Computed values

According to vdW-DF, cubic RuPtGaAl (space group F4̄3m) has a volume of 14.9 Å³/atom. According to PBEsol, Pb2CdSnS4 (space group Pmm2) has a volume of 23.7 Å³/atom. At the r²SCAN level, trigonal InAlSb₂ (space group P3m1) (+3% biaxial strain in the (11-20) plane) shows a volume of 33.7 Å³/atom. At the r²SCAN level, monoclinic ZrScRh₁₀ (space group C2/m) shows a volume of 14.6 Å³/atom. According to CHGNet 0.3.0 (machine-learned potential), monoclinic CdSnS₂ (space group C2/m) (-1.2% biaxial strain in the (001) plane) has a volume of 22.8 Å³/atom. At the r²SCAN level, rhombohedral Pd₄Cu₃ (space group R3) shows a volume of 13.6 Å³/atom. At the PBEsol level, trigonal BaInAlGe₂ (space group P3m1) shows a volume of 26.0 Å³/atom. According to optB88-vdW, Hf4ZrS9Te (space group P3m1) has a volume of 22.8 Å³/atom. According to r²SCAN, tetragonal TiPd₄ (space group I4/m) has a volume of 14.9 Å³/atom. At the PBEsol level, orthorhombic TiRuC (space group Pmn2₁) shows a volume of 11.6 Å³/atom. According to PBEsol, trigonal Y₃PTe₂ (space group P3̄m1) has a volume of 26.0 Å³/atom. According to r2SCAN+SOC, orthorhombic K₂PdClBr₃ (space group Amm2) has a volume of 32.7 Å³/atom. At the SCAN level, tetragonal Zr₂NbRh (space group P4/mmm) shows a volume of 18.7 Å³/atom. According to MACE-MPA-0+D3(BJ) (machine-learned potential), As4Se3 (space group R-3m) has a volume of 22.3 Å³/atom. At the LDA level, cubic Sc₃InN₄ (space group Pm3̄m) shows a volume of 11.3 Å³/atom. At the LDA level, monoclinic AlB₂N₃ (space group Cm) (at 7.5 GPa) shows a volume of 8.1 Å³/atom. According to r²SCAN, orthorhombic CaCo₂SiGe (space group Fmm2) has a volume of 15.3 Å³/atom. At the PET-OMat-S (machine-learned potential) level, trigonal MgYAlPb₂ (space group P3m1) shows a volume of 27.8 Å³/atom. According to PBEsol, tetragonal SrLa₂S₂H₄ (space group I4/mmm) has a volume of 16.9 Å³/atom. At the r²SCAN level, monoclinic MgSnPbAs₂ (space group Cm) shows a volume of 25.7 Å³/atom. According to PET-OMat-S (machine-learned potential), CaPdF6 (space group Fm-3m) (+1% biaxial strain in the (111) plane) has a volume of 18.4 Å³/atom. Experimentally, unstrained CaPdF6 (R-3) has a volume of 14.18 Å³/atom (diffraction). At the r²SCAN level, triclinic MgHgSn₂As₃P (space group P1) shows a volume of 27.3 Å³/atom. According to r²SCAN, triclinic Pd₂In (space group P1̄) has a volume of 16.5 Å³/atom. According to r2SCAN+D3(BJ), monoclinic BiSbAlS₄Br (space group Cm) has a volume of 23.4 Å³/atom. According to PBEsol, trigonal Li₂SnF₆ (space group P3̄1m) has a volume of 10.8 Å³/atom. At the MACE-MPA-0 (machine-learned potential) level, Mg2CdZnSe4 (space group P-4m2) (+1% biaxial strain in the (110) plane) shows a volume of 27.2 Å³/atom. According to PBEsol, zinc-blende AlAs (+1.5% biaxial strain in the (001) plane) has a volume of 23.2 Å³/atom. In the lab, unstrained AlAs (F-43m) shows a volume of 22.67 Å³/atom (diffraction). At the HISS level, AgInSn2 (space group P4/mmm) shows a volume of 24.5 Å³/atom. According to PBEsol, rhombohedral MgHfN₂ (space group R3̄m) (at 5 GPa) has a volume of 10.8 Å³/atom. At the r²SCAN level, Ga2AlAs3 (space group I-4m2) shows a volume of 22.8 Å³/atom. According to MACE-MPA-0 (machine-learned potential), HfNb2Ti3N6 (space group P312) has a volume of 10.6 Å³/atom. According to vdW-DF, monoclinic Cs₂MoO₂S₂ (space group C2/c) (-3.6% biaxial strain in the (001) plane) has a volume of 28.5 Å³/atom.